Formula, Symmetry, Case, measured, Theory, Remark, Result
ZrS (zirconium monosulfide), #194, "(101̄0)-oriented surface, 8.7-Å-thick slab", -, r2SCAN+SOC, -, E_vac − EF 3.4 eV
InGaSe₂, #186, "isolated sheet, 4 monolayers", -, PBE+D3(BJ), doubtful, IP 5.6 eV
Co₄Cu, #71, -, -, DFT (LDA), -, formation energy per atom 0.1 eV atom⁻¹
Be₂Si₂As₃P, #6, "Ga incorporated on the Si sublattice (GaSi) (next to 2 As and 2 P), substituted fraction x = 1/8", -, RPBE, -, mean density of states in a window of roughly ±0.4 eV centred on EF 0.112 states/eV per atom
TaW2, -, "(10-10) film, about 8 Å thick ({211} on the underlying cubic axes), with Re for the outermost W", -, DFT-PBEsol, -, E_vac − EF 4.7 eV
K₄ZnAs₂, #166, -, "a = 5.753, c = 26.866 Å (293 K, diffraction structure refinement)", DFT-PBEsol, -, cell length a 5.662 angstrom; c lattice constant 26.62 angstrom; mass density 2.505 g/cm^3; average nearest-neighbour interatomic distance 2.886 angstrom; separation of the closest pair of atoms 2.290 angstrom
HfZrS4, C2/m, "sheet, 1 layer", -, HSE06@PBE, -, calculated minimum direct band gap 2.230 eV
cubic CsO₄Cl(110) slab, #216, 11.4-Å-thick slab, -, PBE0@PBE, "doubtful: the cells may differ in a second way, such as a distortion that only some of them made, so their differences needn't come from the stated change", IP 8.5 eV
Zn₃InAlO₆, #160, "neutral Zn vacancy defect (VZn) (site 2 of 3), 33-atom supercell", -, DFT-PBEsol, -, mean outward NN displacement Δr around the defect 0.255 angstrom; maximum host-atom displacement 0.316 angstrom
MoGeO₄(010) slab, #65, 6.7-Å-thick slab, -, DFT-r2SCAN, not the ground state, mean density of states in a window of roughly ±0.2 eV centred on EF 0.287 states/eV per atom; spin polarisation in the vicinity of the Fermi level 80.97 %; largest single-site spin moment (m_max) 1.516 Bohr magnetons
ZrCl₄ (zirconium chloride), #2, "Se incorporated on the Cl sublattice (SeCl) (1-fold site), substituted fraction x = 1/24", -, rev-vdW-DF2, doubtful: it relaxed to a cell whose proportions differ from the given one's by over 8%, substitution energy 3.0 eV
Ba₂HgZnO₄, #123, "neutral Hg vacancy defect (VHg), 32-atom supercell, +2% in-plane biaxial strain, (001)-oriented in the ordered crystal's frame", -, DFT-PBE, -, mean outward NN displacement Δr around the defect 0.452 angstrom; maximum host-atom displacement 0.452 angstrom